Simulation summary

Crystal  Space group  Case  Method  Calculated minimum direct band gap [eV]  lab value
2H-CuGaO2  -  -  GW (G0W0@PBEsol)  3.025  CuGaO2 (Pna21): band gap = 1.47 eV (powder, diffuse reflectance absorption edge)
LaScO3  R-3c, #167  at 2 GPa  GW (G0W0@PBE)  6.152  LaScO3 (Pnma) at ambient pressure: band gap = 6.0 eV (onset of optical conductivity)
In6TeSe2S3  Cm, #8  -3.6% uniaxial strain along [100]  HSE06@PBE  1.223  -
LuInScAlO6  R3, #146  -  r2SCAN0  6.556  -
ordered W0.25Mo0.75O3  Pm, #6  -  vdW-DF-cx  2.229  -
C  Fd-3m, #227  -  r2SCAN+rVV10  5.842  smallest direct gap = 7.3 eV (diamond)
ordered AlSe0.5S0.5  -  two-dimensional structure  r2SCAN  3.030  -
Cd4Se2STe  Pmm2  -1.5% uniaxial strain along [100]  HSE06@PBE  1.018  -